First-principles data

1. Gd2O3 (space group P-3m1), on the lattice of La2O3: r2SCAN+rVV10 largest spin moment on one atom 6.759 μB
2. B4 Fe2 Mo1 (space group Immm): PBE volume 8.3 Å³/atom [lab value: volume 8.47 Å³/atom (diffraction)]
3. δ-MoN (space group P6₃mc), biaxial ε_∥ = -2%, (0001) plane: PBE volume 9.9 Å³/atom [lab value: unstrained MoN (P63mc): volume 10.01 Å³/atom (diffraction)]
4. WTe2, sheet: HSE06@PBE calculated smallest direct gap 1.470 eV
5. PrMn8Co4 (space group I4/mmm): PBE formation energy 0.03 eV/atom
6. Cu1 N2 Ti1 Tl1 (space group P4̄m2): PET-MAD-S 1.6 (machine-learned potential) lowest optical phonon at the zone centre (negative if imaginary) 66.17 cm⁻¹
7. Co3 Ge4 Pd1 (space group Pm): PET-OMat-S (machine-learned potential) shear modulus (Hill average) 57.76 GPa, Young's modulus (Hill average) 152.9 GPa, Poisson's ratio (Hill average) 0.324, longitudinal speed of sound in a polycrystal 5.125 km/s, transverse speed of sound in a polycrystal 2.615 km/s, elastic Debye temperature 361.1 K
8. Mg2Pt3O8 (space group R-3m), +3% biaxial strain in the (10-10) plane: PBE0@PBE calculated smallest direct gap 4.239 eV
9. Ga2 Se1 Te1 (space group R3m): HSEsol calculated smallest direct gap 0.860 eV [lab value: GaTe0.5Se0.5 (alloy, monoclinic, C2/m): band gap 1.8 eV (nanostructure, photoluminescence)]
10. Ir2 Ni1 Pt1 Si4 (space group Pm): PBEsol volume 13.8 Å³/atom
11. Fe1 Mn1 Ni6 (space group P4/mmm), biaxial ε_∥ = +0.5%, (001) plane: PBEsol lattice constant a 3.518 Å, lattice constant c 6.969 Å, density 8.915 g/cm³, mean distance to the nearest neighbour 2.464 Å, shortest distance from Mn to its first shell of neighbours 2.487 Å, longest distance from Mn to its first shell of neighbours 2.495 Å
12. Cd1 Ce1 Pd1 (space group P6̄2m): SevenNet-0 (machine-learned potential) formation energy -0.59 eV/atom
13. Pt3PdGeSi3 (space group Pm), +2% uniaxial strain along [010]: rSCAN density of states within about 0.2 eV of the Fermi level 0.229 states/eV per atom
14. Ge1 Nb2 Sn1 (space group P6̄m2): PBE (remark: doubtful: it includes the strain energy of another functional's geometry) formation energy 1.01 eV/atom
15. Mo1 O4 W1 (space group P6̄m2): PBE (remark: doubtful: it includes the strain energy of another functional's geometry) formation energy -1.89 eV/atom
16. Cd1 Hg3 S6 Zn2 (space group P3m1): SevenNet-l3i5 (machine-learned potential) (remark: without LO-TO splitting) highest zone-center phonon 304 cm-1
17. Pd: WC density of states within about 0.2 eV of the Fermi level 2.111 states/eV per atom, mean Fermi velocity 2.897 10⁵ m/s
18. hcp Ir: GFN1-xTB (tight binding) lowest optical phonon at the zone centre (negative if imaginary) 65.03 cm⁻¹
19. S1 Sb1 Sc1 Te2 (space group R3m): HSE06 calculated smallest direct gap 1.520 eV
20. O4 Ru1 W1 (space group Cmmm), at a pressure of 8 GPa: PBEsol volume 10.4 Å³/atom
21. Al1 As1 Ga2 P2 (space group P3m1), biaxial ε_∥ = -2.4%, (0001) plane: PBE hole mass (harmonic mean over directions) 0.227 m_e, energy relative to the unstrained cell 13.99 meV/atom, mean in-plane stress, positive in tension -4.459 GPa
22. CdGaAlSe4 (space group I-4): PBEsol lowest optical phonon at the zone centre (negative if imaginary) 63.06 cm⁻¹, mean electronic relative permittivity 7.036, long-wavelength refractive index (mean over directions) 2.652, birefringence (extraordinary less ordinary index) 0.006
23. Co2 Hf1 (space group Fd3̄m): PBEsol density 12.74 g/cm³, mean distance to the nearest neighbour 2.528 Å, lattice constant a 6.760 Å, mean distance from the Hf site to its 16 nearest neighbours 2.834 Å [lab value: a = 6.896 Å (C15, 298 K)]
24. Ba1 I2 Na4 S2 (space group P4/mmm): PBE volume 35.2 Å³/atom